Calculated properties

Crystal  Space group  Case  Theory  Remark  Result  expt.
Pb₄Sn₂S₄TeSe  C2, No. 5  -  PET-OMat-S (machine-learned potential)  -  V/N 28.4 A^3/atom  -
Pb3ZrTi2O9  Pmm2  neutral O vacancy (site 6 of 6), 30-atom cell, from the pure elements  DFT-PBEsol  doubtful: it includes the strain energy of another functional's geometry  defect formation energy 5.14 eV  -
In₂GaAlN₄ (112̄0) surface  P3m1, No. 156  5.1 Å film  TPSS  -  ionization potential (IP) 5.13 eV  -
TaW  Pm, No. 6  -  DFT-PBE  -  unit-cell parameter a 3.231 Å; unit cell dimension b 4.619 Å; cell parameter along the c axis 7.034 Å; volumetric mass density 17.78 g cm⁻³; average nearest-neighbour interatomic distance 2.758 Å; average distance from Ta to its 8 nearest neighbors 2.819 Å  -
ScInO₃ (0001) surface  R3̄, No. 148  14.2 Å film  r2SCAN+rVV10  -  surface energy 1.57 J/m²  -
BiSbTe₃  R3m, No. 160  2D sheet, 3 layers  PBE+D3(BJ)  doubtful  electron affinity 4.35 eV  -
InAlN₂  P3m1, No. 156  -  DFT-PBE  -  unit-cell parameter a 3.335 Å; cell parameter along the c axis 5.495 Å  -
GeSi₃  P3m1, No. 156  neutral Ge-site vacancy (V_Ge) (site 1 of 3), 48-atom cell  DFT-PBEsol  -  computed E_LUMO − E_HOMO 0.000 eV  -
Ni₃Ga₄ (001) surface  C2/m, No. 12  13.7 Å film  r2SCAN+rVV10  -  work function Φ 4.51 eV  -
YSc₄AlIn₂N₈  Pm, No. 6  -  SevenNet-l3i5 (machine-learned potential)  -  ΔH_f -1.20 eV/atom  -
NiRu3Si8  Pm-3m  -  optB88-vdW  doubtful: the cell and its end members may not have kept one structure  formation energy referenced to the Fm3̄m phases of NiSi₂ and RuSi₂ -41.16 meV/atom  -
PtSiS  P2₁3, No. 198  -  HSE06@PBE  -  computed bandgap energy 1.91 eV  -
CdI2-type MgBr₂  -  Te-on-Br substitution (Te_Br), under -0.5% of biaxial strain in the (0001) plane, 1 in 18  PBE+D3  -  net spin magnetic moment per cell 1 μB; max. atomic spin moment m_s 0.397 μB  -
Sn₄SeS₇  R3m, No. 160  -  DFT-PBEsol  -  volumetric mass density 4.571 g cm⁻³; average nearest-neighbour interatomic distance 2.583 Å; unit-cell parameter a 7.396 Å; cell parameter along the c axis 17.90 Å; average distance from S to its 3 nearest neighbors 2.577 Å; average distance from Se to its 3 nearest neighbors 2.688 Å  -
LiFeAs  P4/nmm, No. 129  -  SevenNet-l3i5 (machine-learned potential)  doubtful: it relaxed to a cell whose proportions differ from the given one's by over 8%  V/N 15.1 A^3/atom  volume = 14.94 Å³/atom (100 K, diffraction)
BiSb₃Se₂Te₄  Pm, No. 6  -  r2SCAN+D3(BJ)  -  CBM effective mass 0.21 m₀  -
ZrSnS₂Se₂  Pm, No. 6  2D sheet, 2 layers  rev-vdW-DF2  doubtful  work function Φ 6.06 eV  -
beta-AuSe  C2/m  neutral Se-on-Au antisite (4-fold site), 36-atom cell, Se-rich  r2SCAN+D3(BJ)  doubtful: it includes the strain energy of another functional's geometry  defect formation energy 0.66 eV  -
Be₃CS  P3m1, No. 156  neutral O interstitial defect (Oᵢ), under -1.2% of biaxial strain in the (0001) plane (on the ordered crystal's own axes), 35-atom cell, from the pure elements  SevenNet-l3i5+D3(BJ) (machine-learned potential)  -  defect formation energy -1.53 eV  -
YScIn2N4  R-3m  (11-20) surface, 8.3 Å film  HSEsol  -  computed min. direct gap 0.868 eV  -
Fe  I4/mmm  neutral Fe interstitial, under -1% of biaxial strain in the (001) plane, 32-atom cell, from the pure elements  EAM (force field)  -  defect formation energy 2.71 eV  -
Al₄As₂PSb  Cm, No. 8  -  GFN1-xTB (tight binding)  -  frequency of the highest optical mode at Γ in the computed cell 415.9 1/cm; formation energy referenced to the Cm phases of Al₄As₃Sb and Al₄P₃Sb -8.907 meV/atom  -
Ga4Te2SeS  P3m1  neutral Te vacancy (site 1 of 2), 32-atom cell, from the pure elements  PET-OMat-S+D3(BJ) (machine-learned potential)  -  defect formation energy 2.02 eV  -
TiO₂  Fd3̄m, No. 227  -  DFT-PBEsol  -  unit-cell parameter a 8.344 Å  -